BEEF-vdW gives W<sub>2</sub>MoPt (R-3m) (remark: doubtful: it includes the strain energy of another functional's geometry) a formation energy of 0.2 eV/atom.

BEEF-vdW gives L12 VPd<sub>3</sub> a density of states within about 0.2 eV of the Fermi level of 1.293 states/eV per atom, a spin polarisation near the Fermi level of 84.73 % and a largest spin moment on one atom of 1.514 μB.

HSE06 predicts that Ru2BC3 (Fmm2) has a volume of 9 Å³/atom.

LDA gives HCl (Pnma) a volume of 15 Å³/atom. Experiment gives HCl (Cmc21) a volume of 19.77 Å³/atom (diffraction).

PBEsol gives YbSrTi2O6 (I-42m) (at 4 GPa) a volume of 11 Å³/atom.

HSE06 gives Ti<sub>4</sub>GaSiC<sub>2</sub> (P-6m2) (with the lattice vectors of Ti<sub>4</sub>CdSiC<sub>2</sub>) a calculated band gap of 0.0 eV.

HSE06 predicts that Sc3Ag3CrSe8 (R-3m) has a density of states within about 0.4 eV of the Fermi level of 0.333 states/eV per atom, a spin polarisation near the Fermi level of 9.99 % and a largest spin moment on one atom of 3.150 μB.

EAM (force field) gives CoPt<sub>12</sub>Pd<sub>3</sub> (P4/mmm) a volume of 15 Å³/atom.

LDA+U predicts that SrCaFeGeO<sub>6</sub> (F-43m) has a density of states within about 0.2 eV of the Fermi level of 0.373 states/eV per atom, a spin polarisation near the Fermi level of 35.19 % and a largest spin moment on one atom of 3.797 μB.

r2SCAN gives IrFe<sub>8</sub> (I4/mmm) (remark: doubtful: it relaxed to a cell whose proportions differ from the given one's by over 8%) a calculated band gap of 0.0 eV.

PET-OMat-S (machine-learned potential) gives Hg7Cu (Fmmm) a lowest optical phonon at the zone centre (negative if imaginary) of -28.30 cm⁻¹.

r2SCAN gives Ni<sub>7</sub>AgIn<sub>4</sub> (Imm2) (pressure: 5 GPa) a volume of 14 Å³/atom.